First-principles data

ordered GaTe0.5Se0.5 (No. 156) by r²SCAN+rVV10 => conduction-band effective mass 0.12 m₀
InF3 (Pm-3m), -2.4% biaxial strain in the (001) plane by GGA-PBEsol => conduction-band effective mass 0.42 m₀
Hf2TiVO8 (No. 8) by PBE+U (remark: doubtful) => conduction-band effective mass 3.76 m₀
zircon-type BNbO4, +3% shear deformation between [110] and [001] by GGA-PBE (remark: doubtful) => conduction-band effective mass 7.78 m₀
orthorhombic Cu2MnGeS4, +4.5% shear deformation between [001] and [100] by TASK (remark: doubtful) => conduction-band effective mass 1.30 m₀
CaSnZr2O6 (No. 123) by WC => conduction-band effective mass 0.70 m₀
ZrGeSi2O8 (No. 156) by GGA-PBEsol => conduction-band effective mass 0.72 m₀
cubic SrTiO3 (Pm-3m), +2% uniaxial strain along [110], other dimensions held by r²SCAN+rVV10 => conduction-band effective mass 0.60 m₀ [experiment: SrTiO3 (Pm-3m): electron mass = 1.5 mₑ (a cyclotron mass, at a low temperature, by quantum oscillations, on electron-doped single crystals)]